Calculated properties

We ran r2SCAN meta-GGA on Co2Pd3Ge3 (P6_3/mcm) and found that its volume is 13.7 Å³ per atom.

We ran r2SCAN meta-GGA on TiPtCu (I4mm) and found that its volume is 14.4 Å³ per atom.

We ran r²SCAN+rVV10 on CuSc2Te2F4 (Cmcm) and found that its volume is 19.7 Å³ per atom.

When hafnium tritelluride (P2_1/m) is calculated with optB86b-vdW, the volume is 28.7 Å³ per atom.

When boron trioxide (P6_3) is calculated with r²SCAN+rVV10, the volume is 20.8 Å³ per atom. Experiment gives B2O3 (P3121) a volume of 9.05 Å³/atom (diffraction).

We ran r2SCAN meta-GGA on CePtAl (Imm2) and found that its volume is 21.1 Å³ per atom. In the lab, CePtAl (Pnma) shows a volume of 20.89 Å³/atom (diffraction).

We ran r2SCAN meta-GGA on Cs5CuGe2S8 (Immm) and found that its volume is 36.4 Å³ per atom.

When AlTi4Mo16S32 (P-43m) is calculated with r2SCAN meta-GGA, the volume is 18.4 Å³ per atom.